Computed values

When Ta3NbS7Se in P3m1 is calculated with PBE+D3(BJ), the volume is 18.7 Å3/atom. We ran PBE+D3(BJ) on VAsCl in Amm2 (-1.6% uniaxial strain along [001]) and found that its mean density of states in a window of roughly ±0.4 eV centred on EF is 0.681 states/eV per atom, its maximum local spin moment is 1.314 μ_B, its strain-induced change in total energy is 1.127 meV/atom and its uniaxial stress (tension positive) is -1.239 GPa. We ran rigid-ion Morse (force field) on GeSi2O6 in C2 ((001) in-plane biaxial strain of -4.5%) and found that its volume is 12.7 Å3/atom. When WMoS2Se2 in P-6m2 (+3% biaxial strain in the (0001) plane, other dimensions held) is calculated with PBE+D3(BJ), the ⟨dNN⟩ is 2.490 Å, the shortest S nearest-neighbour distance is 2.440 Å and the maximum distance from S to its first-shell neighbors is 2.440 Å. We ran WC on TaCrN2 in Imm2 (using the TaWN2 cell parameters) and found that its mean density of states in a window of roughly ±0.2 eV centred on EF is 0.510 states/eV per atom, its ⟨vF⟩ is 1.986 10⁵ m/s, its electron spin polarization in an energy window around EF is 80.79 % and its maximum local spin moment is 1.206 μ_B. When Na2TaNbO6 in Fm-3m (at 12 GPa) is calculated with DFT-PBEsol, the calculated band gap is 2.01 eV. We ran DFT-PBEsol on Ni in Fm-3m and found that its second-order elastic constant C44 is 148.9 GPa and its maximum local spin moment is 0.637 μ_B. When Ni (Fm-3m) is measured, the C44 is 124.2 GPa (fcc) and the ordered moment is 0.6 μB (fcc, for Ni, 0 K, neutron diffraction). When FePd in Pm-3m (at 1.5 GPa) is calculated with AM05 (remark: not the ground state), the net magnetization is 1.69 μ_B/atom. As measured, FePd (disordered fcc, Fm-3m) at ambient pressure has a saturation moment per atom of 1.5 μB (298 K, atomically disordered). We ran PET-OMAD-S (machine-learned potential) on LuS in P63/mmc and found that its heat of formation is -1.81 eV atom⁻¹. When LuS (Fm-3m) is measured, the formation enthalpy is -416.6 kJ/mol (powder, 298 K, Knudsen effusion mass spectrometry with Gibbs-Duhem integration). When TiSi in Cmmm is calculated with DFT-PBEsol, the volume is 14.1 Å3/atom. We ran SevenNet-l3i5 (machine-learned potential) on ordered Zr0.75Ti0.25O2 in C222 and found that its volume is 14.1 Å3/atom. We ran PET-MAD-S 1.6+D3(BJ) (machine-learned potential) on In4Te2SeS in P3m1 ((0001) in-plane biaxial strain of +0.75%) and found that its volume is 31.7 Å3/atom. We ran DFT-PBEsol on GeSi3O8 in C2 (-1.6% uniaxial strain along [100]) and found that its maximum distance from O to its first-shell neighbors is 1.762 Å. We ran WC on rock-salt NbC in Fm-3m and found that its bulk elastic modulus is 318 GPa. Measurements on it find a bulk modulus of 311 GPa (NaCl type). We ran DFT-r2SCAN on YSc2In2N5 in Imm2 (uniaxial strain ∥ [100]: +1%) and found that its hole conductivity effective mass (directional harmonic mean) is 0.576 m_0. We ran DFT (LDA) on HfSiC2 in R3m (+1.12% shear, axes [11-20] and [1-100]) (remark: without LO-TO splitting) and found that its highest phonon wavenumber at q = 0 (without LO–TO splitting) is 791 cm^-1. We ran DFT-r2SCAN on Ca2CoGaO5 in Ima2 and found that its net magnetization is 0.00 μ_B/atom. We ran MACE-MPA-0 (machine-learned potential) on GaAlO3 in Cm (+1% biaxial strain in the (001) plane) and found that its strain-induced change in total energy is 2.260 meV/atom and its direction-averaged in-plane stress σip (positive for tension) is 3.498 GPa. When L12-ordered Au3Cu (uniaxial strain ∥ [001]: +1%) is calculated with EAM (force field) (remark: without LO-TO splitting), the highest phonon wavenumber at q = 0 (without LO–TO splitting) is 155 cm^-1. We ran PET-OMAD-S (machine-learned potential) on TiHfCN in R-3m (uniaxial strain ∥ [11-20]: +1%) and found that its strain-induced change in total energy is 1.252 meV/atom and its uniaxial stress (tension positive) is 3.750 GPa. We ran DFT-PBEsol on In2GaPAs2 in Imm2 and found that its heat of formation is -0.22 eV atom⁻¹. We ran PBE+D3(BJ) on VSnS4 in P3m1 (-2.25% (0001) biaxial strain, out-of-plane dimension fixed) and found that its ⟨dNN⟩ is 2.450 Å, its shortest Sn nearest-neighbour distance is 2.509 Å and its maximum distance from Sn to its first-shell neighbors is 2.511 Å. We ran optB86b-vdW on 2H-SiC and found that its E − E(Cm) is -274.4 meV/atom. When GaAlAsSb in R3m is calculated with DFT (LDA) (remark: doubtful), the conduction-band effective mass is 0.10 m_0. We ran PET-OMat-S (machine-learned potential) on Sc3V3Tl2C2 in P-4m2 (-1% biaxial strain in the (110) plane) and found that its strain-induced change in total energy is 2.380 meV/atom and its direction-averaged in-plane stress σip (positive for tension) is -2.404 GPa. We ran DFT-PBE on HfPtSi in F-43m and found that its volume is 19.0 Å3/atom. In experiments on HfPtSi (Pnma), the volume is 15.91 Å³/atom (diffraction). When SnSiO4 in Pnc2 is calculated with rigid-ion Morse (force field) (remark: doubtful: it relaxed to a cell whose proportions differ from the given one's by over 8%), the bulk elastic modulus is 176 GPa. We ran DFT (LDA) on W2Nb2SSe7 in P3m1 and found that its calculated band gap is 0.00 eV. When Y3Pt4 in R-3 is calculated with DFT-PBEsol, the mean density of states in a window of roughly ±0.4 eV centred on EF is 0.424 states/eV per atom. We ran DFT-PBE on ordered Hf0.5Zr0.5C in P4/mmm and found that its bulk elastic modulus is 231 GPa. When Nb2W3 in Fmmm is calculated with AM05, the mean density of states in a window of roughly ±0.2 eV centred on EF is 0.501 states/eV per atom. We ran DFT (LDA) on TaNbMo2C2 in P3m1 (P3m1-ordered, unlike-pair fraction 30%) and found that its heat of formation is -0.39 eV atom⁻¹.